1. InVO4 (P-1): r²SCAN+rVV10 cell volume per atom 10.9 A^3/atom; vs observed: InVO4 (Cmcm): volume 13.53 Å³/atom (diffraction)
2. Ta3WNi2N (Fd-3m): DFT-PBEsol cell volume per atom 13.2 A^3/atom
3. La4BiAs3 (I4/mmm): r²SCAN+rVV10 cell volume per atom 31.2 A^3/atom
4. NbBO4 (I4_1/amd): DFT-HSE06 cell volume per atom 8.8 A^3/atom; vs observed: volume 8.81 Å³/atom (diffraction)
5. MgIr2S4 (Fd-3m): r²SCAN+rVV10 cell volume per atom 18.5 A^3/atom
6. Mg11CdZn12O24 (P-3m1): r²SCAN+rVV10 cell volume per atom 9.6 A^3/atom
7. Sm4RhSn4 (Pnma): DFT-r2SCAN cell volume per atom 26.3 A^3/atom
8. TiTa2Nb2Ni14Te (I4mm): DFT-r2SCAN cell volume per atom 12.7 A^3/atom